Calculated properties

* triclinic NaAcMg4Zn12N12 (P1, no. 1): r2SCANh volume 12.6 Å³ per atom
* minium (Pb3O4): r2SCAN meta-GGA volume 18.8 Å³ per atom; vs experimental value: volume = 18.20 Å³/atom (293 K, diffraction)
* hexagonal LuAl23B48 (P6/mmm, no. 191): r2SCAN meta-GGA volume 8.6 Å³ per atom
* Ni7H8 (Fm-3m): r2SCAN meta-GGA volume 6.4 Å³ per atom
* orthorhombic Ca4Lu2O7 (Cmcm, no. 63): r2SCAN meta-GGA volume 13.6 Å³ per atom
* tetragonal CsAl2SbTe2 (P-4m2, no. 115): optB86b-vdW volume 34.1 Å³ per atom
* orthorhombic Bi4Se3S3 (Pmc21, no. 26): r2SCAN+rVV10 volume 26.6 Å³ per atom
* monoclinic LiCuAlBS4 (Pc, no. 7): r2SCAN meta-GGA volume 16.8 Å³ per atom